PdS2 in C2/m | r2SCAN+rVV10 | computed bandgap: 0.1 eV; vs measured: PdS2 (Pbca): band gap = 0.7 eV
Li$_2$SrNpF$_8$ in C2 | r²SCAN | minimum Li–F interatomic distance: 1.89 Å | minimum Np–F interatomic distance: 2.24 Å | minimum Sr–F interatomic distance: 2.44 Å
ScSe2I2 in P-1 | r2SCAN+rVV10 | mean atoms-in-molecules (AIM) charge on Sc: 1.76 e | mean atoms-in-molecules (AIM) charge on Se: -0.28 e | mean atoms-in-molecules (AIM) charge on I: -0.60 e
La2CuSiN in P21/m | r²SCAN | computed bandgap: 0.0 eV
CaBiRh$_2$O$_6$ in R3 | r²SCAN | stiffness coefficient c$_{11}$: 291 GPa | stiffness coefficient c$_{12}$: 167 GPa | stiffness coefficient c$_{13}$: 114 GPa | stiffness coefficient c$_{33}$: 146 GPa | stiffness coefficient c$_{44}$: 85.7 GPa | stiffness coefficient c$_{14}$: -22.0 GPa
TiMo$_2$C$_2$ in C2/c | r²SCAN | unscreened intraband plasma energy: 3.75 eV | lowest unscreened intraband plasma energy over electric-field directions: 3.39 eV | absorptance averaged over the solar spectrum in the opaque limit: 42 % | fraction of daylight transmitted by a 10-nm-thick film: 20 % | average interband contribution to Im(ε) in the 800–2500 nm range: 42
LaCu$_2$GaAl in I-4m2 | r²SCAN | minimum Cu–Al interatomic distance: 2.51 Å | minimum Cu–Ga interatomic distance: 2.51 Å | minimum La–Cu interatomic distance: 3.19 Å
LiTlSr$_2$Br$_6$ in R3 | r2SCAN+rVV10 | energy above the hull (EAH): 81 meV/atom | cohesion energy: 3.60 eV/atom | theoretical density: 4.22 g/cm^3 | energy of formation including the spin-orbit interaction: -1.905 eV/atom
HfPtGa$_6$ in R-3m | r²SCAN | N(E$_F$): 0.28 per eV per atom
LaZr2Si4 in Immm | r²SCAN | magnitude of C$_Q$(Zr): 18.3 MHz | highest Zr NQR frequency: 5.18 MHz
NdSmGeBr$_2$ in P3m1 | r2SCAN+rVV10 | effective hole mass parallel to the ab plane: 0.80 m_e | hole effective mass along [001]: 13 m_e
BaAgGa$_2$Sn in Imm2 | r²SCAN | main component V$_{zz}$ of the EFG tensor at Sn: -12.3 ×10²¹ V/m² | (V$_{xx}$ − V$_{yy}$)/V$_{zz}$ at the Sn site: 0.03
Y$_2$Ir$_3$CuGe$_4$ in P-4m2 | r²SCAN | worst-axis ρ$_{0λ}$: 52.3 ×10⁻¹⁶ Ω m²
Sr$_3$GeBr$_2$ in Immm | r2SCAN+rVV10 | energy above the hull (EAH): 0.0 meV/atom | cohesion energy: 3.70 eV/atom | theoretical density: 4.12 g/cm^3
Au6Al2Sn in C2/m | r²SCAN | Im ε$_{inter}$ at ħω = 3 eV: 8.7 | Im ε$_{inter}$ at ħω = 5 eV: 4.8
Magnéli phase tetravanadium heptoxide | r2SCAN+U | stiffness coefficient c$_{24}$: -10.5 GPa | stiffness coefficient c$_{25}$: -14.2 GPa | stiffness coefficient c$_{26}$: -4.3 GPa | stiffness coefficient c$_{34}$: 12.7 GPa | stiffness coefficient c$_{35}$: 10.7 GPa | stiffness coefficient c$_{36}$: 5.3 GPa